First-principles data

With rev-vdW-DF2, we obtain for a V₃SiC(001) slab (Pnma) (11.1 Å slab) a DOS within ~0.2 eV of EF of 0.806 states/eV per atom.
With r2SCAN+rVV10, we obtain for a neutral silicon antisite on the palladium site (next to 4 Ge, 4 Ni, 4 Pd and 1 Si) in Pd₂Ni₂GeSi (P4mm) (24-atom cell, μi = μi(pure element)) a formation energy of 2.8 eV.
Calculations on the neutral hafnium self-interstitial in Cs₂HfBrI₅ (I4mm) (36-site supercell) with HSE06 yield a calculated largest eigenvalue gap in the neighborhood of the Fermi level of 0.889 eV, a net μ_spin per cell of 2 μ_B and a largest local spin magnetic moment μ_spin of 0.618 μ_B.
Calculations on a Ti₂Mo₅(0001) slab (R-3m) (6.4 Å slab) with HSE06 (remark: doubtful: it includes the strain energy of another functional's geometry) yield a surface energy σ of 3.7 J/m2.
With PBEsol+SOC, we obtain for a DyAg₂In(110) slab (Fm-3m) (4.9 Å slab) (remark: doubtful) a DOS within ~0.2 eV of EF of 1.857 states/eV per atom.
With r2SCAN, we obtain for a NbWGe₂Si₂(100) slab (C2/m) (16.3 Å slab) a DOS within ~0.2 eV of EF of 0.419 states/eV per atom.
With r2SCAN+D3(BJ)-ATM, we obtain for Ga substituting for In (6-fold site) in In3S4 (I41/amd) (1 in 12) a DOS within ~0.4 eV of EF of 0.300 states/eV per atom.
Calculations on the neutral germanium self-interstitial in Ge₇Si₃C₄ (Cm) (42-site supercell) with r2SCAN yield a maximum atomic displacement in the host lattice of 2.033 Å.
With HISS, we obtain for a TiNi₂CuAl₂(010) slab (Amm2) (8.5 Å slab) a DOS within ~0.2 eV of EF of 0.349 states/eV per atom.
With r2SCAN, we obtain for a 2D form of Sn₄Se₃S₅ (remark: doubtful) an electron affinity of 5.2 eV.
Calculations on tin replacing magnesium (next to 3 Ga, 2 Mg and 3 Zn) in Mg₁₀Zn₃Ga₃ (P-62m) (on 1 of 20 sublattice sites) with r2SCAN (remark: doubtful) yield a DOS within ~0.4 eV of EF of 0.314 states/eV per atom.
Calculations on iron replacing nickel in WCo₂Ni (P4/mmm) (on 1 of 8 sublattice sites) with r2SCAN (remark: doubtful: the average over energy may be far from the value at the Fermi level itself, and can even change the other way) yield a DOS within ~0.4 eV of EF of 0.736 states/eV per atom.
Calculations on a CsRb₄Br₅(110) slab (I4/mmm) (10.4 Å slab) with PBEsol yield a VBM depth below vacuum of 5.7 eV.
With r2SCAN, we obtain for antimony replacing germanium (site 2 of 2) in Pd₂Ge (P31m) (on 1 of 9 sublattice sites) an a of 6.724 Å, a unit-cell edge length c of 3.519 Å, an average distance from the dopant site to its 9 nearest neighbors of 2.718 Å and a relative change in mean atomic volume of 1.841 %.
Calculations on hafnium replacing zirconium in Mg₃Zr₂ (R-3m) (on 1 of 14 sublattice sites) with HISS yield a DOS within ~0.4 eV of EF of 0.481 states/eV per atom.
Calculations on yttrium replacing barium (10-fold site) in BaBS₃ (P1) (on 1 of 6 sublattice sites) with RS-DDH yield a calculated largest eigenvalue gap in the neighborhood of the Fermi level of 1.942 eV, a calculated E_LUMO − E_HOMO of 0.985 eV, a net μ_spin per cell of 1 μ_B and a largest local spin magnetic moment μ_spin of 0.114 μ_B.
Calculations on Mg₂ZnCdS₄ (Cm) with PBEsol yield a ΔHf of -1.1 eV per atom.
With r2SCAN, we obtain for a neutral Ru-on-Ga antisite (11-fold site) in URuGa5 (P4/mmm) (28-atom cell, from the pure elements) (remark: doubtful: it includes the strain energy of another functional's geometry) a formation energy of 1.7 eV.
With r2SCAN, we obtain for a neutral vacant tantalum site in TaNi₇As₂ (I4/mmm) (50-site supercell) a DOS within ~0.4 eV of EF of 0.478 states/eV per atom.
Calculations on a BiF₃(100) slab (Pnma) (9.8 Å slab) with HSE06 yield a calculated Eg (direct) of 5.999 eV.
Calculations on a 2D form of GeC (P2/m) (1L) with HISS yield a VBM depth below vacuum of 5.0 eV.
With PBEsol, we obtain for a neutral vacant barium site in LiBaOH (P4/nmm) (32-atom cell, μi = μi(pure element)) a formation energy of 6.8 eV.
With HSE06, we obtain for a Ta₃WMo₂(101) slab (P4/mmm) (12.1 Å slab) a DOS within ~0.2 eV of EF of 0.695 states/eV per atom.
With rVV10, we obtain for a Rb₂CdSnCl₆(10-10) slab (R-3) (8.7 Å slab) a calculated Eg (direct) of 2.783 eV.
Calculations on LiAuHg₄In₂S₈ (Pm) with r2SCAN+D3(BJ)+SOC (remark: doubtful: it includes the strain energy of another functional's geometry) yield a mixing enthalpy with respect to Pmn21 LiHg₂InS₄ and Pmn21 AuHg₂InS₄ of 0.651 meV atom⁻¹.
With r2SCAN, we obtain for niobium replacing titanium (site 2 of 2) in Ti₃MoCo₂Si₃ (Amm2) (on 1 of 12 sublattice sites) a DOS within ~0.4 eV of EF of 0.532 states/eV per atom.
Calculations on a neutral vacant arsenic site in AlAs (54-site supercell, μ_As at the As-rich limit) with PBEsol (remark: doubtful) yield a formation energy of 3.8 eV.
Calculations on HfNbCoGe2 (C2/m) with r2SCAN yield an average distance between Co and its 4 nearest neighbours of 2.333 Å.
Calculations on the (010) surface of TaNbNi2Al4 (Cm) (3.8 Å film) with HSE06 (remark: doubtful: it includes the strain energy of another functional's geometry) yield a surface energy σ of 1.6 J/m2.
Calculations on a Sc₆Sb₅Se(010) slab (C2/m) (6.1 Å slab) with SOGGA yield a DOS within ~0.2 eV of EF of 0.681 states/eV per atom.
With PET-OMat-S (machine-learned potential), we obtain for Mn3IrSi (P213) a V/N of 13 Å3/atom.
With r2SCAN+D3(BJ)-ATM, we obtain for the (110) surface of alpha-PbO2-type SnO2 (Pbcn) (3.7 Å film) a calculated Eg (direct) of 2.282 eV. Experimentally, SnO2 (Pbcn) has a band gap of 3.74 eV (film, optical transmission).